Computed values

ecandrewsite (TiZnO$_3$), +1% (0001) biaxial strain
functional: HSEsol
calculated smallest direct gap: 4.768 eV
measured: unstrained TiZnO3 (R-3): band gap = 3.1 eV

PbFCl-type BiOBr, -3% (001) biaxial strain
functional: PET-OMAD-S+D3(BJ) (machine-learned potential)
remark: doubtful: it relaxed to a cell whose proportions differ from the given one's by over 8%
volume: 19 Å³ per atom
measured: unstrained BiOBr (P4/nmm): volume = 20.64 Å³/atom (diffraction)